DFT results

## CuYBaSe3 (Cmcm, #63)
r2SCAN+D3(BJ) results
calculated maximum gap around the Fermi energy: 1.214 eV
calculated energy gap between occupied and unoccupied states: 1.214 eV

## beta-CuCNS (R3m)
optB88-vdW results
calculated maximum gap around the Fermi energy: 2.493 eV
calculated energy gap between occupied and unoccupied states: 2.493 eV
lab value: band gap = 3.6 eV (beta, hexagonal (rhombohedral), powder, UV-visible absorption)

## zinc-blende lithium bromide, neutral Kr interstitial (Kr(i)), cell size N_atoms = 54
HSE06 results
calculated maximum gap around the Fermi energy: 5.233 eV
calculated energy gap between occupied and unoccupied states: 5.233 eV
lab value: undoped LiBr (NaCl structure, Fm-3m): band gap = 7.6 eV

## chalcopyrite CuBSe2
LDA results
calculated maximum gap around the Fermi energy: 1.674 eV
calculated energy gap between occupied and unoccupied states: 1.674 eV

## NaAgIn2Te4 (I-42m)
HSE06 results
calculated maximum gap around the Fermi energy: 1.100 eV
calculated energy gap between occupied and unoccupied states: 1.100 eV

## SnHfTe4 (Cmc2_1, #36), Te-site Se (SeTe) (site 4 of 4), sublattice concentration 1/24
HSE06+D3(BJ) results
calculated maximum gap around the Fermi energy: 0.427 eV
calculated energy gap between occupied and unoccupied states: 0.427 eV

## Sb2Se2Te (R-3m, #166), Sb-site Ru (RuSb), sublattice concentration 1/14
BEEF-vdW results
calculated maximum gap around the Fermi energy: 0.534 eV
calculated energy gap between occupied and unoccupied states: 0.000 eV

## Ge2N2O (Cm)
r²SCAN results
calculated maximum gap around the Fermi energy: 3.392 eV
calculated energy gap between occupied and unoccupied states: 3.392 eV

## Mo2VTiO10 (P4, #75), Mo-site Ta (Ta(Mo)), sublattice concentration 1/4
r²SCAN results
calculated maximum gap around the Fermi energy: 1.258 eV
calculated energy gap between occupied and unoccupied states: 0.000 eV

## YSc5AlN7 (Cm), neutral Y-on-Sc antisite (site 4 of 5), 28-atom cell
RS-DDH results
calculated maximum gap around the Fermi energy: 0.996 eV
calculated energy gap between occupied and unoccupied states: 0.996 eV

## SiWO5 (C2/c), B substituting for Si, 1 in 4
r²SCAN results
calculated maximum gap around the Fermi energy: 2.743 eV
calculated energy gap between occupied and unoccupied states: 0.000 eV

## Y2C3N6 (P-1)
GW (G0W0@r2SCAN) results
calculated maximum gap around the Fermi energy: 3.928 eV
calculated energy gap between occupied and unoccupied states: 3.928 eV